DFT results

zinc-blende GaAs in F-43m, +1.5% biaxial strain in the (001) plane
functional: MACE-MPA-0 (machine-learned potential)
remark: without LO-TO splitting
highest zone-center phonon frequency: 243 cm⁻¹
observed: unstrained GaAs (F-43m): highest zone-centre phonon = 269 cm⁻¹ (far-infrared ellipsometry)

antimony tritelluride (Sb2Te3), free-standing 2D crystal
functional: PET-OMat-S (machine-learned potential)
remark: without LO-TO splitting
highest zone-center phonon frequency: 170 cm⁻¹